Computed values

- Cd2Hg2ZnTe5 (R3m): PBE volume per atom 35 A^3/atom
- Cd2CaP2 (#164): PBE volume per atom 23 A^3/atom [experimental value: volume = 22.28 Å³/atom (diffraction)]
- Ti5NbHf2Si8 (#25), (010) in-plane biaxial strain of +1.2%: PBEsol volume per atom 15 A^3/atom
- VTiCa2O6 (#123): PBEsol volume per atom 11 A^3/atom
- Cu4Ni3 (#12), +1.5% [010] uniaxial strain: MEAM (force field) volume per atom 11 A^3/atom
- rhombohedral Sb2Se3: SevenNet-0+D3(BJ) (machine-learned potential) volume per atom 26 A^3/atom [experimental value: Sb2Se3 (Pnma): volume = 27.09 Å³/atom (diffraction)]
- LaIr3Si2 (P6/mmm): PBEsol volume per atom 17 A^3/atom
- antiperovskite PbCa3O: PBE+D3(BJ) volume per atom 22 A^3/atom [experimental value: volume = 22.77 Å³/atom (diffraction)]